DFT results

## cadmium hafnate (R-3), (10-10)-plane biaxial strain: +2.4%
r²SCAN results
E_strained − E_unstrained: 9.744 meV atom⁻¹
mean in-plane stress (negative in compression): 4.807 GPa

## Ga3AlAs2P2 (Cmm2)
MS1 results
formation energy from the elements: -0.46 eV atom⁻¹

## BaMg2Cu2 (I4/mmm)
HSE12s results
bulk elastic modulus: 33 GPa

## YHfGe (P4/nmm)
MS0 results
calculated energy band gap: 0.00 eV

## Mg2KGaS4 (I-42m)
r²SCAN results
static dielectric constant ε0: 7.6

## CsKBe2Br6 (Cm), (100)-plane biaxial strain: +1.5%
r²SCAN results
remark: without LO-TO splitting
top zone-centre optical mode: 537 cm⁻¹

## PtAuAg2 (R3m)
SOGGA results
remark: doubtful: it includes the strain energy of another functional's geometry
formation energy from the elements: -0.01 eV atom⁻¹

## WRuNi2 (I-4m2)
SG4 results
product of resistivity and electron mean free path in the ab plane: 11.47 10⁻¹⁶ Ω m²
ρλ along the c-axis: 7.802 10⁻¹⁶ Ω m²

## tin disulfide (Fd-3m), sheared by +3.6% between the [001] and [110] axes
HISS results
calculated minimum direct energy gap: 2.404 eV
experimental value: unstrained SnS2 (CdI2 type (C6), P-3m1): smallest direct gap = 2.88 eV (direct transition, optical absorption)

## Na2TlBiI3Br3 (P1)
PBEsol results
bulk elastic modulus: 14 GPa

## magnesium oxide (Fm-3m), +1.6% uniaxial strain parallel to [110]
PET-OMAD-S (machine-learned potential) results
volume: 9.5 Å3/atom
experimental value: unstrained MgO (Fm-3m): volume = 9.35 Å³/atom (300 K, diffraction)

## Ca2PdAu (Fm-3m), +1% biaxial strain in the (110) plane
HSE06 results
remark: without LO-TO splitting
top zone-centre optical mode: 209 cm⁻¹

## Ti2NbRh3 (P4/mmm)
SevenNet-l3i5 (machine-learned potential) results
formation energy from the elements: -0.65 eV atom⁻¹

## CdGa2SiO6 (R3)
r²SCAN results
volume: 9.9 Å3/atom

## RbAgF5 (C2/m)
r2SCAN+D3(BJ) results
formation energy from the elements: -1.70 eV atom⁻¹

## LaZrCu2Sb2 (P-3m1)
r²SCAN results
polarization-averaged intraband plasma energy: 3.040 eV
in-plane Drude plasma frequency: 2.983 eV
intraband plasma frequency ωp (E ∥ c): 3.151 eV
bulk resistivity × MFP, directional mean: 24.15 10⁻¹⁶ Ω m²
product of resistivity and electron mean free path in the ab plane: 25.19 10⁻¹⁶ Ω m²
ρλ along the c-axis: 22.29 10⁻¹⁶ Ω m²

## Ba2ZrSnO6 (P4/mmm)
PBEsol results
second-order elastic constant C33: 308.4 GPa
second-order elastic constant C44: 88.88 GPa
Poisson's ratio (Voigt–Reuss–Hill average): 0.245
polycrystalline P-wave velocity: 6.530 km s⁻¹
transverse acoustic velocity vT in polycrystalline form: 3.793 km s⁻¹
ΘD (elastic): 515.9 K

## Hg3SSe2 (P3m1)
SOGGA results
volume: 27.5 Å3/atom

## MgPb3SnSe5 (R3m), at the lattice parameters of MgPb3SnS5
PET-OMAD-S (machine-learned potential) results
remark: without LO-TO splitting
top zone-centre optical mode: 264 cm⁻¹

## Bi4SOSe2Cl4 (Cm)
r2SCAN+D3(BJ) results
remark: without LO-TO splitting
top zone-centre optical mode: 466 cm⁻¹

## CsCl2 (I4/mmm), -1.5% uniaxial strain parallel to [100]
PBEsol results
static dielectric constant ε0: 9.2

## Sr2ZrPdO6 (Fm-3m)
r2SCAN+D3(BJ) results
formation energy from the elements: -2.67 eV atom⁻¹

## Sr2NbO4 (I4/mmm), P = 10 GPa
HISS results
N(E) within ~0.2 eV of EF: 0.244 states/eV per atom

## Fe3InAl2 (P4/mmm)
PBEsol+DMFT results
largest long-lived d-shell local moment in the paramagnetic state: 1.471 Bohr magnetons
largest instantaneous d-shell magnetic moment: 2.108 Bohr magnetons
quasiparticle mass enhancement 1/Z: 2.927

## Ta3TiRh4 (I4/mmm)
r2SCAN+rVV10 results
N(E) within ~0.2 eV of EF: 0.846 states/eV per atom

## Au2GeSSe2 (Cmc21)
PET-OMat-S (machine-learned potential) results
remark: doubtful: it relaxed to a cell whose proportions differ from the given one's by over 8%; without LO-TO splitting
top zone-centre optical mode: 360 cm⁻¹

## NaLi3H4 (Pm-3m)
PET-OMAD-S (machine-learned potential) results
Hill-averaged shear modulus GH: 22.37 GPa
E_VRH: 56.36 GPa
highest phonon frequency at q = 0 for the cell used in the calculation: 1094 cm⁻¹
mixing enthalpy with respect to Fm-3m LiH and Fm-3m NaH: 59.33 meV atom⁻¹
Poisson's ratio (Voigt–Reuss–Hill average): 0.260
polycrystalline P-wave velocity: 8.186 km s⁻¹

## K3NaCl4 (Cmmm)
optB88-vdW results
wavenumber of the lowest-lying optical phonon at the Brillouin zone centre (negative if imaginary): 62.33 cm⁻¹

## Ag2SiSe3 (P21/c)
HSE06 results
calculated minimum direct energy gap: 1.823 eV

## W2Ru2CuAl3 (P4mm)
PBEsol results
N(E) within ~0.2 eV of EF: 0.631 states/eV per atom
Hill-averaged shear modulus GH: 76.07 GPa
E_VRH: 200.7 GPa
second-order elastic constant C11: 220.8 GPa
second-order elastic constant C12: 153.2 GPa
second-order elastic constant C13: 160.6 GPa

## BaMg2Au2 (I4/mmm)
HSE12s results
wavenumber of the lowest-lying optical phonon at the Brillouin zone centre (negative if imaginary): 65.12 cm⁻¹

## FeRu3 (C2/m)
MACE-MPA-0 (machine-learned potential) results
remark: not the ground state; without LO-TO splitting
top zone-centre optical mode: 172 cm⁻¹